{"formula": "ScGeBiTe4", "sg": "R3m", "case": "sheet, 1 layer", "xc": "HSE06", "theoretical smallest direct gap [eV]": 1.288}
{"formula": "Pb1 Te1", "case": "(11-20) thin film, ~11 Å thick, outermost Pb replaced by Hg", "xc": "HISS", "theoretical smallest direct gap [eV]": 1.218}
{"formula": "CdSn4Te5", "sg": "I4", "case": "(110) surface, 20.9 Å film", "xc": "TASK", "theoretical smallest direct gap [eV]": 0.823}
{"formula": "ordered GaP0.6As0.4", "sg": "Imm2", "case": "(010) surface, 9.8 Å thick", "xc": "rSCAN", "theoretical smallest direct gap [eV]": 1.900, "experimental value": "GaP0.6As0.4 (alloy, F-43m): smallest direct gap = 2.16 eV (polycrystal, 1e+17 carriers per cm³, 300 K, electroreflectance)"}
{"formula": "As1 Cu1 Sr1", "sg": "P-6m2", "case": "(11-20) surface, 8.3 Å thick", "xc": "HSE06", "theoretical smallest direct gap [eV]": 0.918}
{"formula": "F3 O1 V1", "sg": "Cmc2_1", "xc": "HSE06+D3", "theoretical smallest direct gap [eV]": 5.513}
{"formula": "Hf1 N2 Zn1", "sg": "R-3m", "case": "(11-20) surface, 9.9 Å thick", "xc": "HSE06", "theoretical smallest direct gap [eV]": 2.585}
{"formula": "Ag2TlAsS4", "sg": "I222", "case": "(100) surface, 10.0 Å film", "xc": "HISS", "remark": "doubtful: the cells may differ in a second way, such as a distortion that only some of them made, so their differences needn't come from the stated change", "theoretical smallest direct gap [eV]": 2.626}
{"formula": "Bi1 In1 Se3", "sg": "Pnma", "case": "(010) surface, 8.2 Å thick", "xc": "r2SCAN", "theoretical smallest direct gap [eV]": 1.726}
{"formula": "Al2 Si1 Te1", "sg": "I-42d", "case": "(110) surface, 10.5 Å thick", "xc": "HSE06", "theoretical smallest direct gap [eV]": 1.292}
{"formula": "Fr1 Lu1 Se2", "case": "(11-20) thin film, about 8 Å thick, orientation given in the ordered crystal's axes, with rubidium in place of the outermost francium", "xc": "PBEsol", "theoretical smallest direct gap [eV]": 1.905}
{"formula": "Ca1 Cd1 I4", "sg": "C2/m", "xc": "GW (G0W0 from r2SCAN)", "theoretical smallest direct gap [eV]": 4.203}
{"formula": "La1 O4 V1", "sg": "I4_1/a", "case": "(001) surface, 5.9 Å thick", "xc": "r2SCAN", "theoretical smallest direct gap [eV]": 3.705}
{"formula": "Be1 Se1 Te2 Zn2", "sg": "P3m1", "case": "(11-20) surface, 4.1 Å thick", "xc": "HISS", "theoretical smallest direct gap [eV]": 3.940}
{"formula": "Be1 Se1 Te3 Zn3", "sg": "Cm", "xc": "HSE06", "theoretical smallest direct gap [eV]": 1.976, "hole mass (harmonic mean over directions) [m_e]": 0.370}
{"formula": "InGaAlP3", "sg": "Cmc21", "case": "(110) surface, 11.6 Å film", "xc": "HSE06", "theoretical smallest direct gap [eV]": 2.564}
{"formula": "ordered GeSb2S0.5Te3.5", "sg": "Pm", "case": "two-dimensional crystal, 1-layer-thick film", "xc": "HSE12s+SOC", "theoretical smallest direct gap [eV]": 0.663}
{"formula": "O4 W1 Zn1", "sg": "P2_1/c", "case": "(010) surface, 9.3 Å thick", "xc": "GAM", "theoretical smallest direct gap [eV]": 3.127}
{"formula": "Bi3 Cu1 O6", "sg": "P2/m", "xc": "vdW-DF2", "theoretical smallest direct gap [eV]": 0.590}
{"formula": "As1 Na1 O4 Zn1", "sg": "I-4", "case": "(100) surface, 10.2 Å thick", "xc": "HSE06", "theoretical smallest direct gap [eV]": 4.433}
{"formula": "Br3 Cs1 Mg1", "sg": "P6_3/mmc", "case": "(10-10) surface, 6.5 Å thick", "xc": "HSE06", "theoretical smallest direct gap [eV]": 5.364}
{"formula": "As2 Sr3", "sg": "Immm", "case": "(010) surface, 6.0 Å thick", "xc": "HSE06", "theoretical smallest direct gap [eV]": 0.956}
{"formula": "In1 Ir1 Mg1 Zr1", "sg": "F-43m", "xc": "HSE12s", "theoretical smallest direct gap [eV]": 1.763}
{"formula": "ferroelectric orthorhombic HfO2", "case": "(110) surface, 10.9 Å thick", "xc": "HLE16", "theoretical smallest direct gap [eV]": 4.372, "experimental value": "bulk HfO2 (monoclinic, P21/c): smallest direct gap = 5.61 eV (powder, 300 K, diffuse reflectance)"}